DFT results

[the RPA on formation and cohesion (on r2SCAN's orbitals)] MgNiIr in No. 74: formation energy from exact exchange plus RPA correlation (EXX+RPA) = -0.26 eV atom⁻¹, E_coh (RPA) = 4.55 eV atom⁻¹
[r2SCAN] 2H-AlN: formation energy per atom = -1.63 eV atom⁻¹ [experiment: formation enthalpy = -318.6 kJ/mol (hexagonal)]
[r2SCAN] U3Rh4P4 in No. 71, (015) surface plane: work function = 3.73 eV
[PET-MAD, on structures that it relaxed and DFT didn't] CaNb3O6 in No. 182, (0001) surface plane (remark: on (0001), next to Ca and O): dissociative adsorption barrier of gas-phase H2 (MLIP, on MLIP-relaxed structures) = 0.30 eV, ΔE‡(H2* dissociation, MLIP//MLIP) = 0.59 eV, H2 dissociation TS energy from a machine-learning potential on structures it optimized = 0.30 eV, H2 dissociation final-state energy E_FS (adjacent fragments, ML potential energies and geometries) = 0.26 eV
[PBEsol] V3O in No. 12, (201) surface plane: γ_surf = 2.26 J/m2
[r2SCAN+rVV10] NiO2 in No. 62: rigidity modulus = 78 GPa, tensile modulus = 195 GPa
[r2SCAN] Bi2O3 in No. 18: K_0 = 40 GPa [experiment: Bi2O3 (alpha, monoclinic, P21/c): bulk modulus = 85.4 GPa (powder, 300 K, high-pressure synchrotron XRD)]
[r2SCAN] Tl2WO6 in No. 14 (remark: no self-trapped carrier was found): energy gain on self-trapping of an excess electron = 0.00 eV
[PBEsol] Th2HfSnC2 in No. 194: magnetic moment per atom = 0.00 Bohr magnetons per atom
[HSE06] ZnBeSi2N4 in Pmc21: atomic volume = 9.3 Å³ per atom
[G₀W₀@r2SCAN, with the vacuum from r2SCAN] La4Y2O9 in C2/m, (20-1) surface: ionisation energy of the most stable surface (G₀W₀) = 7.06 eV, G0W0 electron affinity of the most stable surface = 1.35 eV
[r2SCAN] Al2N in No. 160: magnetic moment per atom = 0.00 Bohr magnetons per atom
[r2SCAN] Pd5Pt4Bi in No. 139: mass per unit volume = 15.89 g/cm³, signed distance to the hull of all other phases (positive above) = 17 meV atom⁻¹, cohesion energy = 4.65 eV atom⁻¹, Fermi-level density of states = 0.96 per eV per atom
[r2SCAN+U] GeV2O7 in No. 205: atomic volume = 14.6 Å³ per atom
[r2SCAN] Na5IO6 in No. 12, (010) surface plane: γ_surf = 0.60 J/m2
[r2SCAN] K4Ta2Se9 in No. 13: mass per unit volume = 3.91 g/cm³, cohesion energy = 3.86 eV atom⁻¹
[PBE0] Ni6V2O9 in No. 163: maximum local moment m_max = 1.68 Bohr magnetons, J_s = 0.00 T, energy of the lowest non-ferromagnetic order relative to the ferromagnetic state = -40 meV per magnetic atom
[PBEsol] V3C2 in No. 63, Cu at infinite dilution: enthalpy of solution of Cu = 1.59 eV, heat of solution of copper at its solubility limit = 1.59 eV, Cu-induced volume change per dopant atom = 8.4 Å³, ΔH_sol(saturation) − ΔH_sol(elemental reference) = 0.00 eV
[r2SCAN] Ba6Sb2O in I4/mcm: calculated bandgap energy = 0.00 eV
[r2SCAN] Ba4Ge3O10 in No. 15: magnetic moment per atom = 0.00 Bohr magnetons per atom
[PBE0] Ba23Sr6CuO30 in No. 1: calculated bandgap energy = 3.51 eV
[r2SCAN+rVV10] InTe in Fm-3m, neutral Te vacancy: change in total cell magnetization due to one vacancy = 0.00 Bohr magnetons
[r2SCAN] CaLaLuHfO6 in Pc: atomic volume = 13.7 Å³ per atom
[the study of doping limits (r2SCAN, against HSE06's band edges)] ZnBeSe2 in No. 6: CBM energy minus n-type Fermi-level pinning energy = 0.87 eV